Computed values

LaAsTe in Pnma, No. 62, under biaxial strain of +3.6% in the (001) plane
functional: r2SCAN
atomic volume: 30.2 Å³/atom
experiment: unstrained LaAsTe (Pnma): volume 28.05 Å³/atom (153 K, diffraction)

cubic barium stannate in Pm3̄m, No. 221, under biaxial strain of -1.5% in the (111) plane
functional: PET-MAD-S 1.6 (machine-learned potential)
atomic volume: 13.8 Å³/atom
experiment: unstrained BaSnO3 (Pm-3m): volume 13.87 Å³/atom (diffraction)

BaSbCl in Cc, No. 9, uniaxial strain ε = +1.5% along [010]
functional: PBEsol
atomic volume: 36.1 Å³/atom

AuCu3-type Sn₃Th
functional: r2SCAN
atomic volume: 26.7 Å³/atom
experiment: volume 26.31 Å³/atom (diffraction)

AlBN₂ in P3m1, No. 156
functional: LDA
atomic volume: 7.6 Å³/atom

InAg in P6̄m2, No. 187, under biaxial strain of +1% in the (112̄0) plane
functional: PBE
atomic volume: 21.4 Å³/atom

Sr2SnTiO6 in Amm2
functional: LDA
atomic volume: 12.3 Å³/atom

potassium strontium vanadate in Pnma, No. 62, under biaxial strain of -3% in the (100) plane
functional: PET-OMAD-S (machine-learned potential)
atomic volume: 14.5 Å³/atom
experiment: unstrained KSrVO4 (Pnma): volume 15.30 Å³/atom (diffraction)

zinc germanium nitride in P3m1, No. 156, under biaxial strain of +2.25% in the (0001) plane
functional: LDA
atomic volume: 11.5 Å³/atom
experiment: unstrained ZnGeN2 (Pna21): volume 11.40 Å³/atom (diffraction)

Nb₂TaAsO₁₀ in Pm, No. 6
functional: PBEsol
atomic volume: 13.2 Å³/atom

orthorhombic Cu2GeSe3 in Imm2
functional: PET-OMat-S (machine-learned potential)
atomic volume: 22.3 Å³/atom
experiment: Cu2GeSe3 (Cc): volume 21.48 Å³/atom (293 K, diffraction)

Zr₂PbBaO₆ in Amm2, No. 38
functional: SevenNet-0 (machine-learned potential)
atomic volume: 15.3 Å³/atom